DFT results

Cr<sub>2</sub>AlN (P6<sub>3</sub>/mmc, hexagonal) was studied in DFT-HSE06, where its magnetic moment equals 1.4 μB/atom.
Within DD-RSH-CAM, monoclinic Cu2SiS3 (Cc) (+1.8% shear strain between [100] and [010]) is found to have a calculated smallest direct gap of 3.021 eV. Experimentally, unstrained Cu2SiS3 (Cc) has a band gap of 2.56 eV (powder).
Within DFT-PBEsol, NaMnBi (P4/nmm) is found to have a magnetic moment of 0.0 μB/atom.
Sc2Co3Al (P63/mmc) (on the lattice of Sc2Co3In) was studied in PET-OMat-S (machine-learned potential) (remark: doubtful: it relaxed to a cell whose proportions differ from the given one's by over 8%), where its elastic constant C44 equals 24.50 GPa and its Poisson's ratio (Hill average) equals 0.320.
ordered Cd<sub>0.25</sub>Hg<sub>0.75</sub>Te (I-42m, tetragonal) ((100) in-plane biaxial strain of -2%) was studied in DFT-PBEsol, where its volume equals 34 Å³/atom.
Within G0W0+BSE, Pb<sub>2</sub>AlTaO<sub>6</sub> (P4/mmm, tetragonal) is found to have a median energy of the optical transitions of 6.701 eV.
Zn<sub>3</sub>N<sub>2</sub> (zinc nitride) (C2/m, monoclinic) was studied in DFT-PBEsol, where its calculated band gap equals 0.0 eV. In the lab, Zn3N2 (cubic anti-bixbyite, Ia-3) shows an optical gap of 1.31 eV (film, optical transmittance and reflectance).
C<sub>4</sub>H<sub>14</sub>F<sub>2</sub>CoN<sub>2</sub>O<sub>6</sub> (P2<sub>1</sub>/c, monoclinic) was studied in DFT-PBEsol (remark: without LO-TO splitting), where its highest zone-center phonon equals 3475 cm-1.
Mn<sub>3</sub>IrRhSe<sub>8</sub> (Cm, monoclinic) (under an applied pressure of 4 GPa) was studied in DFT-HSE06 (remark: not the ground state; doubtful: this method may have relaxed the cell to another structure than the given one), where its volume equals 20 Å³/atom.
Ag2 Be1 S1 Si1 Te3 (P1, #1) was studied in PET-OMat-S (machine-learned potential), where its formation energy equals -0.2 eV/atom.
Within DFT-PBEsol, Fe<sub>6</sub>PtPdMn<sub>2</sub> (P4mm, tetragonal) (remark: doubtful) is found to have a volume of 12 Å³/atom.
Se (selenium) (C222<sub>1</sub>, orthorhombic) ([010] axis strained uniaxially by -2%) was studied in r2SCAN+D3(BJ) (remark: doubtful: it relaxed to a cell whose proportions differ from the given one's by over 8%), where its electron effective mass equals 0.60 m_e.
Within DFT-PBEsol, Ni<sub>3</sub>Pd<sub>3</sub>InSn (Pm, monoclinic) ((010) in-plane biaxial strain of +1%) is found to have a calculated band gap of 0.0 eV.
PdNi3B2 (Fmm2) (+2% uniaxial strain along [100], other dimensions held) was studied in DFT (LDA), where its density of states within about 0.2 eV of the Fermi level equals 0.574 states/eV per atom.
KCO2H (Cmcm) (-1% biaxial strain in the (100) plane) was studied in r2SCANh, where its calculated smallest direct gap equals 5.816 eV and its median energy of the optical transitions equals 14.42 eV.
Within DFT-PBEsol, CrZrNbN<sub>3</sub> (I4mm, tetragonal) is found to have a magnetic moment of 0.4 μB/atom.
Within DFT (LDA), ilmenite-type zinc metatitanate (R-3, rhombohedral) ([0001] axis strained uniaxially by -0.5%) (remark: doubtful) is found to have a hole mass (harmonic mean over directions) of 1.412 m_e.
Ca<sub>2</sub>BiNbO<sub>6</sub> (C2/m, monoclinic) ([010] axis strained uniaxially by -2%) was studied in DFT-PBEsol, where its volume equals 14 Å³/atom.
Within DFT-PBEsol, V<sub>3</sub>Pd<sub>7</sub> (C2/m, monoclinic) (FM state) is found to have a calculated band gap of 0.0 eV.
Hf4ZrNi5 (P4/mmm) was studied in DFT-PBEsol, where its volume equals 16 Å³/atom.
Kr (krypton) (Fm-3m, cubic) was studied in vdW-DF3-opt1, where its energy relative to the hcp structure equals 0.05 meV/atom.
Within PET-OMat-S (machine-learned potential), Zr<sub>2</sub>TiBi (Cmcm, orthorhombic) ([001] axis strained uniaxially by -1.5%) (remark: doubtful: it relaxed to a cell whose proportions differ from the given one's by over 8%) is found to have an energy relative to the unstrained cell of 0.567 meV/atom and a uniaxial stress, positive in tension of -0.518 GPa.
Within PBEsol+DMFT, Ti<sub>3</sub>Mg<sub>5</sub> (Pmmm, orthorhombic) is found to have a largest lasting moment of a d shell in the paramagnet of 0.776 μB, a largest instantaneous moment of a d shell of 1.956 μB and a mass enhancement of the quasiparticles of 1.723.
Cs<sub>2</sub>NaVI<sub>6</sub> (P-3m1, trigonal) was studied in r2SCAN+SOC, where its largest spin moment on one atom equals 2.069 μB and its largest orbital moment on one atom, in size equals 0.039 μB.
Within DFT-PBEsol, Zr<sub>6</sub>InBi (Pm-3, cubic) is found to have a lowest optical phonon at the zone centre (negative if imaginary) of 75.75 cm⁻¹.
Within DFT-r2SCAN, CdZn<sub>5</sub> (P-62m, hexagonal) is found to have a density of 7.838 g/cm³, a mean distance to the nearest neighbour of 2.727 Å, a lattice constant a of 4.944 Å, a lattice constant c of 4.396 Å and a mean distance from the Cd site to its 12 nearest neighbours of 2.853 Å.
Within LAK, Rh<sub>2</sub>CoAl<sub>3</sub> (P4/mmm, tetragonal) is found to have a magnetic moment of 0.1 μB/atom.
Al<sub>2</sub>W<sub>2</sub>O<sub>7</sub> (C2/m, monoclinic) (under an applied pressure of 5 GPa) was studied in DFT-HSE06 (remark: doubtful: it relaxed to a cell whose proportions differ from the given one's by over 8%), where its calculated smallest direct gap equals 0.518 eV.
BaNb<sub>3</sub>O<sub>8</sub> (C2/m, monoclinic) was studied in PBEsol+DMFT, where its largest lasting moment of a d shell in the paramagnet equals 0.599 μB, its largest instantaneous moment of a d shell equals 1.448 μB and its mass enhancement of the quasiparticles equals 1.746.
Pt2Cu3Ag2 (R3m) was studied in PET-OMAD-S (machine-learned potential), where its shear modulus (Hill average) equals 58.07 GPa, its Young's modulus (Hill average) equals 156.2 GPa, its elastic constant C11 equals 280.4 GPa, its elastic constant C12 equals 129.0 GPa, its elastic constant C13 equals 109.5 GPa and its elastic constant C33 equals 254.6 GPa.
TiW<sub>2</sub>CuCo<sub>8</sub> (P3m1, trigonal) was studied in MACE-MPA-0 (machine-learned potential), where its formation energy equals 0.0 eV/atom.
Within DFT-PBEsol, Sc<sub>3</sub>VRu<sub>4</sub> (R-3m, rhombohedral) ((0001) in-plane biaxial strain of -1.5%) is found to have a volume of 15 Å³/atom.